Calculated properties

r²SCAN+rVV10 predicts that TiTa3S6 (P63/mcm) has an E_form of -1.43 eV atom⁻¹.

r²SCAN gives Sr4IrO6 (R-3c) (remark: the magnetic order is undecided) a largest atom-resolved magnetic moment of 0.47 μB, a μ_0M_s of 0.07 T and an energy of the lowest non-ferromagnetic order relative to the ferromagnetic state of 0.0 meV per magnetic atom.

r²SCAN gives the (010) surface plane of Pt₂Nb (Immm, No. 71) a work function φ of 5.22 eV.

HSE06 gives H₂SiCO (Cmc2₁, No. 36) a calculated energy band gap of 6.21 eV.

r²SCAN+rVV10 gives Y₂RbTe₃ (P6₃/mmc, No. 194) a cell volume per atom of 34.4 A^3/atom.

r²SCAN+rVV10 gives the (101) surface of beta-PbO2 (P42/mnm) a surface energy σ of 1.20 J m-2.

r²SCAN predicts that the (001) surface plane of IrScSr (P4/nmm, No. 129) has a surface energy σ of 0.33 J m-2.

r²SCAN predicts that TcAl₇MgAg₇F₃₂ (P1, No. 1) (remark: the magnetic order is undecided) has a net spin moment of 0.10 μB/atom.

the study of doping limits (r²SCAN+rVV10, against HSE06's band edges) predicts that CdAs2 (I4122) has an E_pin(p-type) − E_VBM of 0.09 eV and an n-type doping limit below the conduction band minimum of -0.43 eV.

r²SCAN+rVV10 gives In6Se7 (P21/m) a net spin moment of 0.00 μB/atom.

r²SCAN predicts that Cu3AlTe3 (Pnma) has an E_form of -0.15 eV atom⁻¹.

r²SCAN+U gives Ru₈Tl₈O₂₇ (C2, No. 5) a bulk modulus of 167 GPa.

r²SCAN predicts that Al₈Ba₃RaO₁₆ (P3̄1m, No. 162) has a bulk modulus of 96 GPa.

r²SCAN+U+rVV10 gives MnH₄P₂O₅ (Cc, No. 9) an E_form of -1.52 eV atom⁻¹.

HSE06 gives ordered W₀.₅Mo₀.₅S₂ (P6̄m2, No. 187) a calculated minimum vertical gap between the valence and conduction bands of 1.86 eV and a calculated energy gap including spin-orbit interaction of 1.28 eV. When W0.5Mo0.5S2 (alloy, 2H, P63/mmc) is measured, the smallest direct gap is 1.94 eV (80 K, reflectance spectroscopy). When W0.5Mo0.5S2 (alloy, P63/mmc) is measured, the band gap is 1.4 eV (photoluminescence at ambient conditions).

r²SCAN gives the (111) surface plane of AlW₂B₂ (Cmmm, No. 65) a surface energy σ of 2.51 J m-2.

PBE0 predicts that hexagonal La2O3 (P-3m1) has an E_form of -3.55 eV atom⁻¹. As measured, it has a formation enthalpy of -1794.2 kJ/mol (hexagonal).

r²SCAN gives NaLi3Ti4B12 (R-3m) a calculated energy band gap of 0.00 eV.

r²SCAN predicts that Pt₅HfSi (P4/mmm, No. 123) has an E_form of -1.04 eV atom⁻¹.

r²SCAN gives Ta₂Al₂FeMn₃N₈ (Pc, No. 7) a cell volume per atom of 12.3 A^3/atom.

r²SCAN gives Ni₂₂Y₇ (Fm3̄m, No. 225) a largest atom-resolved magnetic moment of 0.48 μB, a μ_0M_s of 0.12 T, a magnitude of the spin polarization at the Fermi level of 14 % and an energy of the lowest non-ferromagnetic order relative to the ferromagnetic state of 13 meV per magnetic atom.

HSE06 gives CdLiCsSe₂ (I4̄m2, No. 119) a calculated minimum vertical gap between the valence and conduction bands of 2.67 eV and a calculated energy gap including spin-orbit interaction of 2.55 eV.

r²SCAN predicts that Zr₃Y₂N₆ (C2/m, No. 12) has a cell volume per atom of 14.1 A^3/atom.

r²SCAN predicts that the (101) surface plane of ThNH (P4/nmm, No. 129) has a surface energy σ of 0.89 J m-2.